First-principles data

* Sn4S7Se [R3m], at 4.5 GPa: LDA computed energy gap 0.64 eV
* Ca3AsIBr2 [P4/mmm]: B1WC computed energy gap 2.24 eV
* hexagonal-diamond Ge [P63/mmc], +0.8% biaxial strain in the (0001) plane: GFN1-xTB (tight binding) computed energy gap 0.00 eV
* Au2Al2Se3Te [C2, No. 5], at 4 GPa: DD-r²SCANH computed energy gap 2.04 eV
* SrCaSn2N4 [P4mm]: r²SCAN0 computed energy gap 2.73 eV
* PtSiP2 [P-4m2, No. 115], on the lattice of NiSiP2: r2SCAN computed energy gap 0.00 eV
* NaRb2N [C2]: HSE06 computed energy gap 0.00 eV
* Hf4IrAu [P4/mmm, No. 123], +1% uniaxial strain along [001]: PBEsol computed energy gap 0.00 eV
* ordered Sn0.25Ge0.75O2 [Immm, No. 71]: HSE06 computed energy gap 3.37 eV
* Y2Ni2Ga [Immm, No. 71]: PBEsol+DMFT computed energy gap 0.00 eV
* CuGaSeTe [I212121, No. 24]: LDA computed energy gap 0.15 eV [lab value: CuGaSeTe (I-42d): band gap 1.5 eV (film, optical transmittance and reflectance)]
* Ca2CoPtN2 [Pmmm, No. 47]: HSE06 computed energy gap 0.00 eV